Calculated properties

HSE gives In2MgF4 in I4/mmm a calculated direct gap Eg^dir of 3.43 eV.

HSE gives Cs2TlAsI6 in R-3 a calculated direct gap Eg^dir of 1.14 eV.

HSE gives MgCa2SrSi2 in Pmc21 a calculated direct gap Eg^dir of 0.61 eV.

HSE predicts that CsSbO2 in C2/c has a calculated direct gap Eg^dir of 3.47 eV.

HSE predicts that chalcopyrite FeAgSe2 in I-42d has a calculated direct gap Eg^dir of 1.81 eV.

r²SCAN gives Zr3Sc2O9 in P-1 a calculated direct gap Eg^dir of 4.49 eV.

r²SCAN gives CaS2C2N2 in Pm a calculated direct gap Eg^dir of 3.73 eV.

HSE gives zinc-blende MnSe a calculated direct gap Eg^dir of 3.26 eV. As measured, MnSe (F-43m) has a band gap of 3.4 eV (film).

HSE gives K4ZnAs2 in R-3m a calculated direct gap Eg^dir of 1.49 eV.

HSE predicts that IrSbS in Pmn21 has a calculated direct gap Eg^dir of 1.76 eV.

HSE gives ZnGaTeCl3 in C2/m a calculated direct gap Eg^dir of 3.46 eV.

GGA-PBE predicts that GaCdLiF6 in P-31c has a calculated direct gap Eg^dir of 4.27 eV.